Simulation summary

crystal, symmetry, system, experiment, method, remark, result
GeSSe, P3m1, -, -, LDA, -, V/N 20.3 Å³/atom
Al₄AsP₃, P4̄3m, -, -, PBE, -, formation enthalpy -0.59 eV atom⁻¹
cubic perovskite FeRbF₃, -, -, ordered moment = 4.6 μB (for Fe), LDA, not the ground state, largest on-site spin moment 3.311 Bohr magnetons
Al₂AsP, Imm2, -, -, PBEsol, -, N(E) within ~0.2 eV of EF 0.361 states/eV per atom
nickel tin antimonide (Ni₃Sn₂Sb₂), C2/m, -, -, PBEsol, -, N(E) within ~0.2 eV of EF 0.432 states/eV per atom
W5Mo2, C2/m, -, -, PBE, -, lattice parameter along the a axis 9.536 angstrom; unit-cell edge length b 4.492 angstrom; c-axis lattice parameter 5.277 angstrom; mass density 16.41 g/cm3; mean nearest-neighbour distance 2.750 angstrom; angle between the a and c axes of the conventional cell 95.77 degrees
KBiS2, R-3m, -, "volume = 27.18 Å³/atom (293 K, diffraction)", MACE-MPA-0 (machine-learned potential), -, V/N 27.9 Å³/atom
ScCu₂ intermetallic, I4/mmm, -0.8% biaxial strain in the (001) plane, -, PBE+rVV10L, -, V/N 15.0 Å³/atom
BiSb3Se2Te4, -, sheet, -, HSE06, -, electron affinity χ 4.37 eV
Fe₆CuSn₄ intermetallic, R3̄m, at 20 GPa, -, r2SCAN, -, N(E) within ~0.4 eV of EF 0.378 states/eV per atom; spin polarization ratio near the Fermi energy -14.12 %; largest on-site spin moment 2.316 Bohr magnetons
In4P3As, R-3m, -, -, GFN1-xTB (tight binding), -, V/N 19.8 Å³/atom
zinc blende ZnS, -, +1.6% biaxial strain in the (001) plane, "unstrained ZnS (F-43m): refractive index = 2.2653 (at 2000 nm, minimum deviation in a prism); unstrained ZnS (zinc blende, F-43m): electronic permittivity = 5.1", PBEsol, -, lowest optical phonon frequency at Γ (imaginary shown as negative) 271.4 1/cm; ε∞ (isotropic average) 6.080; n∞ (orientational average) 2.466
Sn2SeTe, Cm, -0.75% uniaxial strain along [001], -, PBEsol, -, lattice parameter along the a axis 13.71 angstrom; unit-cell edge length b 6.133 angstrom; c-axis lattice parameter 8.580 angstrom; mass density 6.458 g/cm3; mean nearest-neighbour distance 2.988 angstrom; minimum first-shell distance around Te 3.068 angstrom
PbSn₃Ge₄Si₄, Cm, -, -, PBEsol, -, N(E) within ~0.4 eV of EF 0.068 states/eV per atom
Ag₃In₄ intermetallic, I4/mmm, +0.75% uniaxial strain along [001], -, r2SCAN, -, V/N 22.0 Å³/atom
strontium hafnium lead oxide (Sr₂HfPbO₆), Fm3̄m, -, -, revTPSS, -, orientationally averaged effective hole mass (harmonic average) 1.218 m0
iron chromium selenide (FeCr₂Se₄), Fd3̄m, on the lattice of FeCr2S4, "unstrained FeCr2Se4 (monoclinic, C2/m): ordered moment = 3.4 μB (for Fe, neutron diffraction)", r2SCAN, -, N(E) within ~0.4 eV of EF 0.376 states/eV per atom; spin polarization ratio near the Fermi energy 80.46 %; largest on-site spin moment 2.951 Bohr magnetons
hafnium titanium nitride (Hf₂Ti₃N₅), R3̄m, +1.6% uniaxial strain along [0001], -, PBEsol, -, average transverse strain -0.448 %
413 MAX phase AlTi₄N₃, -, +1.6% biaxial strain in the (0001) plane, -, PBEsol, -, strain along the (0001) plane normal -0.863 %
BiSeCl, Pnma, -, -, r2SCAN, -, computed min. direct gap 2.034 eV
Pb₃GeSe₄, -, atomically thin sheet, -, PBE, doubtful, electron affinity χ 2.85 eV
tungsten disulfide, P6₃/mmc, +1.2% biaxial strain in the (0001) plane, unstrained WS2 (P63/mmc): band gap = 1.49 eV (scanning tunnelling spectroscopy), HSE06@PBE, -, computed energy gap 1.33 eV
AgCuAl₂ intermetallic, P3̄m1, -, -, PET-OMAD-S (machine-learned potential), without LO-TO splitting, highest Γ-point phonon frequency 274 1/cm
GeSiO₄, C2, -0.75% uniaxial strain along [100], -, PBEsol, doubtful, orientationally averaged effective hole mass (harmonic average) 4.649 m0
Zn₃CdS₂Se₂, R3m, +2.4% biaxial strain in the (11-20) plane, -, r²SCAN+D3(BJ), -, V/N 22.8 Å³/atom
cobalt nickel silicide (Co₃NiSi₄), R3, -3% uniaxial strain along [1-100], -, PW91, -, N(E) within ~0.2 eV of EF 0.396 states/eV per atom
lithium strontium phosphide (Li₄SrP₂), R3̄m, -, -, LAK, -, computed min. direct gap 2.525 eV
AlN, P63/mmc, "+1.5% uniaxial strain along [11-20], other dimensions held", -, PBEsol+D3, -, orientationally averaged effective hole mass (harmonic average) 0.674 m0; strain energy 3.508 meV per atom; axial stress under uniaxial loading (tensile positive) 8.615 GPa
indium aluminum phosphide (InAlP₂), P4̄m2, -1% uniaxial strain along [001], -, GFN1-xTB (tight binding), -, V/N 23.7 Å³/atom
TaW6, I4/mmm, -, -, PET-MAD-S 1.6 (machine-learned potential), -, arithmetic mean of the Voigt and Reuss shear moduli 114.2 GPa; aggregate Young's modulus Y (VRH) 291.9 GPa; c11 377.2 GPa; c12 140.6 GPa; c13 144.6 GPa; c33 359.2 GPa
RbMgBi intermetallic, P4/nmm, on the lattice of KMgBi, -, PBEsol, -, B0 28 GPa
HfZr2Nb2O10, R-3m, +2% biaxial strain in the (0001) plane, -, vdW-DF-C09, doubtful, N(E) within ~0.4 eV of EF 0.511 states/eV per atom